Computed values

When AgCuSn2 (space group Pmm2) is calculated with DFT (PBEsol), the V/N is 20.9 A^3/atom. Experiment gives ScCu (Pm-3m) a volume of 17.26 Å³/atom (diffraction). We ran r2SCAN meta-GGA on B2 ScCu and found that its V/N is 17.0 A^3/atom. When KS3Br (space group R3m) is calculated with DFT (PBE), the V/N is 33.7 A^3/atom. We ran DFT (PBE) on Cd2STe (space group P-4m2, tetragonal) (+0.75% (001) biaxial strain) and found that its V/N is 31.5 A^3/atom.